We ran Stillinger-Weber (force field) on Cd2ZnSe3 [I-4m2] and found that its volume is 25.9 A^3/atom. We ran GGA-PBEsol on trigonal TiSi<sub>3</sub>C<sub>4</sub> [P3m1] and found that its volume is 11.0 A^3/atom. When tetragonal RuNi [P4/mmm] is calculated with r²SCAN, the volume is 12.1 A^3/atom. When B2 MgAg (+2.4% (110) biaxial strain) is calculated with r²SCAN, the volume is 18.6 A^3/atom. Measurements on unstrained MgAg (Pm-3m) find a volume of 18.16 Å³/atom (diffraction). When 3R-AgInO<sub>2</sub> is calculated with PET-OMat-S+D3(BJ) (machine-learned potential), the volume is 15.0 A^3/atom. In the lab, it shows a volume of 14.63 Å³/atom (diffraction). We ran GGA-PBEsol on CsCl-type SiRu [Pm-3m] and found that its volume is 12.3 A^3/atom. When rhombohedral ordered Mg<sub>0.5</sub>Zn<sub>0.5</sub>Se [R3m] is calculated with optB88-vdW, the volume is 25.4 A^3/atom. When MgRu2 [Fd-3m] is calculated with GGA-PBEsol, the volume is 15.6 A^3/atom. When rocksalt PbSe (uniaxially strained by +2.4% along [001]) is calculated with GGA-PBE, the volume is 30.5 A^3/atom. In the lab, unstrained PbSe (Fm-3m) shows a volume of 28.71 Å³/atom (diffraction). We ran LDA on zincblende ZnTe (pressurized to 1.5 GPa) and found that its volume is 26.0 A^3/atom. Measurements on ZnTe (F-43m) at ambient pressure find a volume of 28.22 Å³/atom (diffraction). We ran GGA-PBEsol on rhombohedral CdCN<sub>2</sub> [R-3m] (pressurized to 5 GPa) and found that its volume is 12.5 A^3/atom. Experimentally, CdCN2 (R-3m) at ambient pressure has a volume of 13.10 Å³/atom (diffraction). We ran GGA-PBEsol on BaSr [Pm-3m] and found that its volume is 55.0 A^3/atom.